Calculations on cubic KBH₄ in F4̄3m, cubic with GGA-PBE yield a static permittivity of 5.3.

With MACE-MPA-0 (machine-learned potential), we obtain for Br1 Cs1 I2 Sn1 in Imma, orthorhombic (ordered Imma structure) a volume of 46.6 Å³/atom.

With HSE, we obtain for α-quartz SiO₂ (+3% strain applied along the [11̄00] axis) a calculated smallest direct gap of 7.704 eV. Experiment gives unstrained SiO2 (P42/mnm) an optical gap of 8.75 eV (single crystal, 290 K, optical absorption threshold).

With PET-OMAD-S (machine-learned potential), we obtain for SnSi7Ge8 in P-4m2 a volume of 22.0 Å³/atom.